Simulation summary

Calculations on tetragonal Fe3O8Pb2Y (P4/mmm) with GAM yield a magnetic moment of 1.02 μB per atom.
Calculations on hexagonal Rh2RuSn3U3 (P-6) (+0.5% equibiaxial strain in (0001)) with optB88-vdW yield a magnetic moment of 0.62 μB per atom.
Calculations on paramelaconite (Cu4O3) (+0.75% axial strain in the [100] direction) with HSE yield a magnetic moment of 0.29 μB per atom.
Calculations on trigonal Mn2Te6Ti (P-3m1) with DFT-LDA yield a magnetic moment of 0.58 μB per atom.
Calculations on cubic AlCo2Si (Fm-3m) (opposite spins on successive (001) layers) with HSE yield a magnetic moment of 0.00 μB per atom.
With r²SCAN, we obtain for monoclinic Fe3NiPt2 (C2/m) (at 3 GPa) a magnetic moment of 1.74 μB per atom.
With GGA-PBEsol, we obtain for cubic Ca6O7SV (F-43m) a magnetic moment of 0.07 μB per atom.
With PBEsol+SOC, we obtain for tetragonal Cu3Ti4W (P4/mmm) a magnetic moment of 0.25 μB per atom.
Calculations on rhombohedral CsS2Tm (R-3m) (+1% equibiaxial strain in (0001)) with r²SCAN yield a magnetic moment of 0.50 μB per atom.
Calculations on L21 Co2FeIn with vdW-DF2 yield a magnetic moment of 1.28 μB per atom.
With optB88-vdW, we obtain for Ti3PtO (Pm-3m) (remark: doubtful) a magnetic moment of 0.16 μB per atom.
Calculations on monoclinic CuFO (C2/m) with HSE06+D3(BJ) yield a magnetic moment of 0.33 μB per atom.
Calculations on hexagonal CCrNbZr (P-6m2) with GGA-PBEsol yield a magnetic moment of 0.14 μB per atom.
With r²SCAN, we obtain for tetragonal Cl4FK2Ti (P4/mmm) a magnetic moment of 0.12 μB per atom.
With B3LYP, we obtain for monoclinic CrH6Na3 (C2/m) a magnetic moment of 0.30 μB per atom.
With HISS, we obtain for tetragonal AlGa2Mn5 (I4/mmm) (remark: not the ground state) a magnetic moment of 2.16 μB per atom.
With DFT-LDA, we obtain for orthorhombic Cd3MnS3Se (Amm2) a magnetic moment of 0.62 μB per atom.
Calculations on CoMn2VO6 (P1) (on the lattice of CoMn2NbO6) with r²SCAN (remark: doubtful) yield a magnetic moment of 0.20 μB per atom.
Calculations on monoclinic BaI4V (P2/m) (two-up, one-down spin sequence) with TPSSh yield a magnetic moment of 0.17 μB per atom.
Calculations on hexagonal BCo6Sn2 (P-62m) with GGA-PBEsol yield a magnetic moment of 0.65 μB per atom.
With HSE, we obtain for rhombohedral Ca3MnNiO6 (R-3c) (-2.4% equibiaxial strain in (11-20)) (remark: not the ground state) a magnetic moment of 0.45 μB per atom.
Calculations on trigonal Pt2S6V (P-3m1) (at 2 GPa) with rev-vdW-DF2 yield a magnetic moment of 0.13 μB per atom.
With r2SCAN+D3(BJ), we obtain for C12H11Cl3CoN6 (P-1) (at 2 GPa) a magnetic moment of 0.09 μB per atom.
With PBEsol+U, we obtain for monoclinic CuHg3Mg2O6 (C2/m) a magnetic moment of 0.08 μB per atom.
With GGA-PBEsol, we obtain for YMnCuP2 (I-4m2) (remark: not the ground state) a magnetic moment of 0.34 μB per atom.
Calculations on RbFeI3 (P63/mmc) (spins up-up-down-down) with MS1 yield a magnetic moment of 0.00 μB per atom.
Calculations on MgMnNi2N (P4/mmm) with LAK yield a magnetic moment of 0.80 μB per atom.
Calculations on Mn2SnPb3 (Fmm2) (+2.4% biaxial strain in the (001) plane, other dimensions held) with r²SCAN yield a magnetic moment of 1.26 μB per atom.
With GGA-PBEsol, we obtain for Ba2IrCuO6 (I4/m) (remark: doubtful: a missing or small moment may come from starting with too little spin, or none) a magnetic moment of 0.00 μB per atom.
When unstrained Fe2Zr (Fd-3m) is measured, the saturation moment per atom is 1.153 μB (single crystal, 4.2 K, saturation magnetization). Calculations on C15 Fe2Zr (Fd-3m) (-1.5% (001) biaxial strain, out-of-plane dimension fixed) with r²SCAN yield a magnetic moment of 1.09 μB per atom.
Calculations on cubic Pu4S3Se (Pm-3m) (+2.4% (001) biaxial strain, out-of-plane dimension fixed) with HSEsol yield a magnetic moment of 2.95 μB per atom.
With GGA-PBEsol, we obtain for tetragonal Au3CrPd4 (I4/mmm) (FM ordering) a magnetic moment of 0.42 μB per atom.